Calculated properties

Formula  Symmetry  Theory  Result  observed
La3Ni4Ga7  C2/m  r2SCAN+rVV10  D_calc 7.58 g/cm^3; decomposition energy (negative if stable) 87 meV/atom; cohesion energy 4.39 eV/atom; density of states at the Fermi energy 0.54 per eV per atom  -
FeIn17Mo3O36  P1  DFT (r2SCAN)  bulk modulus B 163 GPa  -
Ba3GaO5  I4/mcm  DFT (r2SCAN)  volume per atom 17 Å³/atom  -
Ni2CrS4  C2/m  DFT (r2SCAN)  formation energy -0.6 eV/atom  -
GdMn2Ge2(001) slab  I4/mmm  RPBE  DFT-RPBE adsorption energy E_ads of H -0.32 eV; DFT-RPBE adsorption energy E_ads of N -0.55 eV; RPBE adsorption energy difference E_ads(H) − E_ads(N) 0.23 eV  -
B3 AlP(110) slab  -  band alignment (HSE06, as a correction to r2SCAN+rVV10)  band-edge margin for hydrogen production at pH 7 with the HSE06 hybrid functional 0.06 eV; band-edge overpotential for oxygen evolution χ(O₂) at pH 7 (HSE06) 0.93 eV; lower of the HER and OER driving forces at pH 7 for the most stable facet (HSE06) 0.06 eV  -
WP2  Cmc21  DFT (r2SCAN)  D_calc 9.21 g/cm^3; decomposition energy (negative if stable) 15 meV/atom; cohesion energy 5.32 eV/atom; density of states at the Fermi energy 0.18 per eV per atom  density = 9.17 g/cm³ (MoP2 type)
Ni2SbTe2  P63/mmc  rVV10  volume per atom 22 Å³/atom  volume = 20.75 Å³/atom (diffraction)